DFT results

Crystal, Space group, Theory, Remark, Formation energy [eV atom⁻¹], experiment
B₂NP, R3m, rVV10, doubtful: it includes the strain energy of another functional's geometry, -0.28, -
Ti₂SO₃, Amm2, DFT-PBE, doubtful: it includes the strain energy of another functional's geometry, -2.45, -
LaScGe₂Si₂, P2, DFT-r2SCAN, doubtful: it includes the strain energy of another functional's geometry, -0.46, -
chalcopyrite lithium indium telluride, -, rev-vdW-DF2, doubtful: it includes the strain energy of another functional's geometry, -0.60, -
HfZrSe3Te, Pm, PET-OMAD-S (machine-learned potential), doubtful: it includes the strain energy of another functional's geometry, -1.21, -
w-boron nitride, P6₃mc, PET-OMat-S (machine-learned potential), -, -1.25, "formation enthalpy -263.2 kJ/mol (powder, 298.15 K, fluorine bomb calorimetry)"
AgGaSeS, I2₁2₁2₁, PBEsol+D3, -, -0.51, -
CuNiZn₂S₈, P-1, PET-OMat-S (machine-learned potential), -, -0.27, -
Li4Ag4SO3, Imm2, revPBE+D3(BJ), doubtful: it includes the strain energy of another functional's geometry, -0.89, -
K₂Ag₂TiTe₄, P4₂/mcm, DFT-PBEsol, -, -0.66, -
In2GeSiO7, Cm, SevenNet-0+D3(BJ) (machine-learned potential), -, -2.04, -
Sn2CGe, R3m, DFT-PBE, doubtful: it includes the strain energy of another functional's geometry, 0.70, -
NaLiSb₂Se₄, Cm, DFT (LDA), doubtful: it includes the strain energy of another functional's geometry, -0.65, -
Pd₃Ni₃Ge₂Si, Pm, DFT-PBE, -, -0.42, -
TaMoS₂Se₂, Cm, PBE+D3(BJ), -, -0.91, -
Sc₂InGaAl₄O₁₂, P1, MACE-MPA-0 (machine-learned potential), -, -2.95, -